Computed values

| crystal | space group | case | theory | remark | result | experiment |
|---|---|---|---|---|---|---|
| PtCuAl₄ | I422 | neutral point defect Cu_Al, 24-atom cell | BLYP | - | density of states within about 0.4 eV of the Fermi level 0.377 states/eV per atom | - |
| BaSr₃F₈ | Pm-3m | - | DFT-PBEsol | - | lattice constant a 5.861 Å | - |
| BiCl₄ | Cmmm | - | PBE+D3(BJ) | - | density of states within about 0.4 eV of the Fermi level 0.202 states/eV per atom | - |
| NbMoS₄ | Cm | nanosheet, 1 layer | r2SCAN+rVV10 | - | work function 6.2 eV | - |
| orthorhombic MgGeN2 | Pna21 | (100) surface, 8.3 Å film | PW91 | - | ionization potential 4.6 eV | - |
| In₂GaN₃ | P6₃mc | point defect C_N (next to 1 Ga and 3 In), 16.7% C | MS2 | doubtful | net spin moment of the cell 0.240 μB; largest spin moment on one atom 0.076 μB | - |
| TiSiO4 | P-6m2 | - | hybrid DFT (HSE06) | - | computed widest gap near the Fermi level 5.519 eV; computed gap between filled and empty levels 5.519 eV | - |
| Ta2VC3 | Immm | (001) surface, 18.6 Å film | DFT (LDA) | doubtful: it includes the strain energy of another functional's geometry | surface energy 4.0 J/m² | - |
| SiO2 | C2 | As substituting for O (site 5 of 5), 1 in 24 | DFT (LDA) | - | net spin moment of the cell 1 μB; largest spin moment on one atom 0.298 μB | - |
| SnSi3Ge3C | Cm | - | DFT (r2SCAN) | - | density of states within about 0.4 eV of the Fermi level 0.146 states/eV per atom | - |
| Ge₅SiC₂(11-20) surface | P3m1 | 5.4 Å film | PET-OMAD-S (machine-learned potential) | - | surface energy 0.8 J/m² | - |
| GeSi₂C₂Sn | Cm | neutral point defect Sn_Ge, 36-atom cell, from the pure elements | DFT-PBEsol | - | defect formation energy 1.3 eV | - |
| YGaAl₂O₆ | R3 | - | MACE-MPA-0 (machine-learned potential) | - | bulk modulus 173 GPa | - |
| HfTiSi₂ | Pmc2₁ | neutral point defect Hᵢ, 32-atom cell, from the pure elements | DFT-PBE | doubtful: it includes the strain energy of another functional's geometry | defect formation energy 0.2 eV | - |
| ZrSnS₄ | P2/m | - | optB88-vdW | - | volume 23 Å³ per atom | - |
| In₃GaTeSe₃ | Cm | nanosheet, 1 layer | HSE06@PBE | - | computed smallest direct gap 2.392 eV | - |
| cubic BaSnO3 | Pm-3m | neutral Ba vacancy, 40-atom cell, from the pure elements | MACE-MPA-0+D3(BJ) (machine-learned potential) | - | defect formation energy 8.5 eV | - |
| GeO2 | P43212 | neutral O vacancy, 24-atom cell | PBEsol+D3 | - | computed widest gap near the Fermi level 3.197 eV; computed gap between filled and empty levels 3.197 eV | undoped GeO2 (rutile, P42/mnm): band gap 4.68 eV |
| calcite CaCO3 | R-3c | Al substituting for C, 25% Al | DFT-PBEsol | - | net spin moment of the cell 1 μB; largest spin moment on one atom 0.192 μB | - |
| zinc-blende indium mononitride | - | point defect Pb_In, 1 in 16 | DFT-PBE | - | lattice constant a 5.073 Å; mean distance from the doped site to its 4 nearest neighbours 2.247 Å; change in volume per atom 1.284 % | - |
| SiGe | Pmma | - | MS2 | - | computed widest gap near the Fermi level 0.747 eV; computed gap between filled and empty levels 0.747 eV | Si0.5Ge0.5 (alloy, amorphous): optical gap 1.45 eV (film, hydrogenated a-Si,Ge:H, about 50 at.% Ge, glow discharge, Tauc plot) |
| CaCd₂Sb₂ | P-3m1 | - | DFT-PBEsol | - | volume 28 Å³ per atom | volume 28.44 Å³/atom (diffraction) |
| GaAlP₂ | P-4m2 | neutral point defect V_P, 32-atom cell | revPBE+D3(BJ) | doubtful | net spin moment of the cell 0.467 μB; largest spin moment on one atom 0.096 μB | - |
| GaSb (gallium(III) antimonide) | - | (110)-oriented surface, 8.8 Å film | revPBE | - | electron affinity 3.7 eV | electron affinity 4.06 eV (single crystal, (110) face, photoelectric threshold minus gap) |